Computed values

[DFT (r2SCAN)] Cd4OS3 in I-42m: volume per atom = 23 A^3/atom
[DFT (r2SCAN)] L10 AgAu: volume per atom = 17 A^3/atom
[DFT (r2SCAN)] body-centered cubic V: volume per atom = 13 A^3/atom [measured: volume 13.82 Å³/atom (diffraction)]
[DFT (r2SCAN)] Ba2PdO3 in #71: volume per atom = 18 A^3/atom [measured: volume 17.39 Å³/atom (diffraction)]
[DFT (r2SCAN)] TaPd in #129: volume per atom = 16 A^3/atom
[r²SCAN+rVV10] ThSiTe in #139: volume per atom = 27 A^3/atom
[DFT (r2SCAN)] Ba2IrO4 in #139: volume per atom = 15 A^3/atom
[r²SCAN+rVV10] Bi4Se3S3 in R3m: volume per atom = 28 A^3/atom
[DFT (r2SCAN)] TiTaC2 in #141: volume per atom = 11 A^3/atom
[DFT (r2SCAN)] ScTiSb in #129: volume per atom = 21 A^3/atom
[DFT (r2SCAN)] C40 NbSi2 in P6222: volume per atom = 15 A^3/atom [measured: volume 14.60 Å³/atom (diffraction)]
[r²SCAN+rVV10] MgGeAs2 in I-42d: volume per atom = 24 A^3/atom